When thorium manganese silicide (ThMnSi) (space group #129) is calculated with r2SCAN meta-GGA, the maximum local magnetic moment is 3.50 μ_B, the magnetization is 0.00 T, the spin polarization ratio at the Fermi energy (absolute value) is 0.00 % and the energy of the lowest non-ferromagnetic order relative to the ferromagnetic state is -145 meV per magnetic atom.

When Pt15RuAsS15 (space group #1) is calculated with r2SCAN meta-GGA (remark: the magnetic order is undecided), the maximum local magnetic moment is 0.66 μ_B, the magnetization is 0.02 T and the energy of the lowest non-ferromagnetic order relative to the ferromagnetic state is -1 meV per magnetic atom.

When pyrite-type rhenium dinitride is calculated with r2SCAN meta-GGA, the maximum local magnetic moment is 1.51 μ_B, the magnetization is 0.00 T and the energy of the lowest non-ferromagnetic order relative to the ferromagnetic state is -21.4 meV per magnetic atom.

We ran r2SCAN meta-GGA on SrGdO2F (space group #62) (remark: the magnetic order is undecided) and found that its maximum local magnetic moment is 6.83 μ_B, its magnetization is 0.00 T and its energy of the lowest non-ferromagnetic order relative to the ferromagnetic state is -1 meV per magnetic atom.

We ran r2SCAN+U on Ca2Mo3O8 (space group P-1) (remark: the magnetic order is undecided) and found that its maximum local magnetic moment is 1.08 μ_B and its magnetization is 0.13 T.

When K2Ba intermetallic (space group #194) is calculated with r2SCAN+rVV10 (remark: the magnetic order is undecided), the maximum local magnetic moment is 0.05 μ_B and the magnetization is 0.01 T.

We ran r2SCAN meta-GGA on quadruple perovskite calcium copper titanate and found that its maximum local magnetic moment is 0.64 μ_B, its magnetization is 0.00 T and its energy of the lowest non-ferromagnetic order relative to the ferromagnetic state is -6 meV per magnetic atom. Experiment gives it an ordered moment of 0.796 μB (for Cu, 2 K, four-circle neutron diffraction).

We ran r2SCAN meta-GGA on MnSn2 (space group I4/mcm) and found that its maximum local magnetic moment is 3.58 μ_B, its magnetization is 0.00 T, its spin polarization ratio at the Fermi energy (absolute value) is 0.00 % and its energy of the lowest non-ferromagnetic order relative to the ferromagnetic state is -78 meV per magnetic atom. Measurements on MnSn2 (I4/mcm) find an ordered moment of 2.33 μB (for Mn).